TeZn (P6₄22), substitutional mercury impurity at the zinc site, with 8.33% mercury by HSE06 → calculated widest gap near the Fermi level 1.043 eV, calculated gap between filled and empty levels 1.043 eV; vs experiment: undoped TeZn (F-43m): band gap 2.26 eV
H₆Na₂O₆Pt (P3̄), 2D slab, 1-layer-thick film by r2SCAN+rVV10 → electron affinity 1.50 eV
Y2PdAuAl4 (Amm2) by PET-MAD-S 1.6 (machine-learned potential) → bulk modulus 91 GPa
CMoNbRu (P6̄m2), substitutional vanadium impurity at the niobium site, 1 out of 8 by PET-MAD-S 1.6 (machine-learned potential) → substitution energy -0.13 eV
(010) AlTa₃ surface (Cmcm), film thickness 4.7 Å by EAM (force field) → surface energy 1.60 J/m²
(110) AlMoRh₂ surface (P4/mmm), film thickness 4.0 Å by MACE-MPA-0 (machine-learned potential) → surface energy 2.24 J/m²
(110) MgRh₅Ti₄ surface (P4/mmm), film thickness 8.8 Å by HSE06 → work function 4.40 eV
Ag₄GeSb₃Te₈ (R3̄m) by PBEsol → density of states within about 0.4 eV of the Fermi level 0.326 states/eV per atom, shear modulus (Hill average) 23.14 GPa, Young's modulus (Hill average) 61.80 GPa, elastic constant C11 95.21 GPa, elastic constant C12 42.64 GPa, elastic constant C13 52.43 GPa
(112̄0) ordered MnCoSi₀.₅Ge₀.₅ surface (P6̄m2), film thickness 7.9 Å by r2SCAN → magnetic moment 1.39 μB per atom
YNiZnSi2 (I-4m2), neutral Zn interstitial, 25-atom cell by mTASK → density of states within about 0.4 eV of the Fermi level 0.192 states/eV per atom
(101̄0) CeInPd₂ surface (P6₃/mmc), film thickness 4.0 Å by HSE12s → density of states within about 0.2 eV of the Fermi level 0.593 states/eV per atom, spin polarisation near the Fermi level 4.29 %, largest spin moment on one atom 0.979 μB
(100) AuCaGa surface (Imm2), film thickness 6.7 Å by PBEsol → surface energy 1.08 J/m²
CaIr₄Y (F4̄3m), neutral hydrogen in an interstitial position, periodic cell with 24 atoms by r2SCAN → density of states within about 0.4 eV of the Fermi level 0.702 states/eV per atom
(101̄1) Ta₆V₇ surface (R3̄m), film thickness 12.8 Å by HSE06 → work function 4.03 eV
B2 AlPd (Pm3̄m) by LDA (VWN) → density of states within about 0.4 eV of the Fermi level 0.339 states/eV per atom
GaIrY₂ (P4/mmm), neutral nitrogen in an interstitial position, periodic cell with 32 atoms by PBEsol → largest shift of a host atom 0.470 Å
1T-S₂Ti, substitutional gold impurity at the titanium site, 1 out of 9 by rev-vdW-DF2 → calculated gap between filled and empty levels 0.000 eV
AgGaP₂S₆ (C2), 2D slab, layer count 2 by HSE06+D3 → cleavage energy 0.23 J/m²
Cl₆Cu₂Sn (R3̄), 2D slab, 1-layer-thick film by r2SCAN+D3(BJ) → ionization energy 6.01 eV
WRu2Ni2 (Fmm2) by MACE-MPA-0 (machine-learned potential) → volume 13.3 Å³ per atom
Al₉MgSc₂ (P4/mmm), neutral magnesium-on-scandium antisite, periodic cell with 48 atoms by vdW-DF-cx → density of states within about 0.4 eV of the Fermi level 0.375 states/eV per atom
BaFeMoP₂ (I4̄m2) by SevenNet-l3i5 (machine-learned potential) → elastic constant C44 27.40 GPa, Poisson's ratio (Hill average) 0.328, longitudinal speed of sound in a polycrystal 4.301 km/s, transverse speed of sound in a polycrystal 2.177 km/s, elastic Debye temperature 265.5 K
(100) ordered CdS₀.₈Te₀.₂ surface (I4̄m2), film thickness 4.2 Å by PET-MAD-S 1.6 (machine-learned potential) → surface energy 0.34 J/m²
ordered ZnTe₀.₇₅Se₀.₂₅ (R3̄m) by PBEsol+D3 (remark: doubtful: it includes the strain energy of another functional's geometry) → energy of mixing from ZnTe and ZnSe in the R-3m structure 8.154 meV/atom